* rhombohedral SnTiHfS6 [R-3, No. 148], ordered R-3 structure with 100% unlike-atom pairs: TM computed band gap 0.62 eV
* tetragonal HfCrF6 [I4/mmm, No. 139], under 9 GPa: HSE largest spin moment on one atom 3.049 μB
* orthorhombic SnZr2La [Cmcm, No. 63]: MACE-MPA-0 (machine-learned potential) bulk modulus 63 GPa
* tetragonal ordered TiFeCoAl0.5Ga0.5 [P-4m2, No. 115]: r²SCAN shear modulus (Hill average) 143.0 GPa, Young's modulus (Hill average) 349.6 GPa, elastic constant C11 402.2 GPa, elastic constant C12 107.9 GPa, elastic constant C13 119.2 GPa
* monoclinic C34H28N4 [C2/m, No. 12], under 1.5 GPa: r2SCAN+D3(BJ) lowest optical phonon at the zone centre (negative if imaginary) 28.26 cm⁻¹
* orthorhombic MnCoFe [Pnma, No. 62]: PET-OMat-S (machine-learned potential) lowest optical phonon at the zone centre (negative if imaginary) 145.3 cm⁻¹
* orthorhombic ordered Cs0.5K0.25Rb0.25Mg0.5Cd0.5Sb [Fmm2, No. 42], uniaxial [100] strain of +2.4%, laterally clamped: TASK mean electron effective mass 0.23 m_e
* Y2CoNi4Si3 [P-4m2], at 2 GPa: r²SCAN density of states within about 0.2 eV of the Fermi level 0.622 states/eV per atom, spin polarisation near the Fermi level -11.66 %, largest spin moment on one atom 1.923 μB
* monoclinic C10H12N2 [P2_1/c, No. 14]: HSE06+D3(BJ) computed band gap 5.04 eV
* YbPd2Pt [P4/mmm]: LDA (remark: doubtful: the average over energy may be far from the value at the Fermi level itself, and can even change the other way) density of states within about 0.2 eV of the Fermi level 4.906 states/eV per atom
* orthorhombic Ta2O5 [Cmmm, No. 65], under +1.8% shear between [001] and [100]: HSE computed smallest direct gap 4.265 eV, energy relative to the unstrained cell 0.956 meV/atom, shear stress 1.227 GPa; vs measured: unstrained Ta2O5 (Amm2): band gap = 4.0 eV (powder, diffuse reflectance)
* tetragonal Cd5ZrSc4 [P4/mmm, No. 123]: BEEF-vdW computed band gap 0.00 eV